First-principles data

ωB97X run on sodium bismuth hafnium oxide (NaBiHf2O6) [#12], constrained to the NaBiTi2O6 lattice finished: theoretical smallest direct gap = 8.488 eV
HSE06 run on tetragonal barium tungstate, under +4.5% shear between [001] and [110] finished: theoretical Eg = 6.33 eV
HSE06+D3 run on CH3N3O2Se [#2], (010) in-plane biaxial strain of +1.6% finished: longest C bond length in the first coordination shell = 1.089 angstrom
PET-OMAD-S (machine-learned potential) run on tantalum tungsten silicide (Ta5WSi8) [#38] finished: modulus of rigidity (Hill average) = 96.44 GPa, aggregate Young's modulus Y (VRH) = 246.0 GPa, Hill-averaged Poisson ratio = 0.275, polycrystalline longitudinal sound velocity = 5.432 km s⁻¹, transverse wave speed cT in a polycrystalline solid = 3.024 km s⁻¹, θD from the mean sound velocity = 408.6 K
HSE06 run on intermetallic Ti2Cr [#139] finished: theoretical Eg = 0.00 eV
HSE06 run on β-lithium orthotantalate, uniaxial strain ε = +2% along [001] finished: theoretical Eg = 6.24 eV [observed: unstrained Li3TaO4 (C2/c): smallest direct gap = 4.85 eV (diffuse reflectance)]
PBEsol run on intermetallic TaNb2Co8Al [#160], uniaxial strain ε = +0.5% along [0001] finished: atomic volume = 12.0 A^3/atom
PBEsol+D3(BJ) run on GeH3BCl5NSi [#11], under 2 GPa finished: theoretical smallest direct gap = 4.827 eV
r2SCAN+D3(BJ) run on ordered Mg0.5Cd0.5Sn2O3 [#6], (001) in-plane biaxial strain of -2% finished: longest Mg bond length in the first coordination shell = 2.011 angstrom, relative change in the (001) interplanar spacing = 2.783 %
PBEsol run on silver indium tin antimonide (Ag4In2SnSb) [#6] finished: atomic volume = 21.2 A^3/atom
r²SCAN run on calcium nitride (CaN6) [#70], (100) in-plane biaxial strain of -1.2% finished: atomic volume = 13.0 A^3/atom
PBEsol run on Zr2NiAu [Pmc21] finished: near-Fermi-level density of states (DOS, window half-width ≈ 0.2 eV) = 0.951 states/eV per atom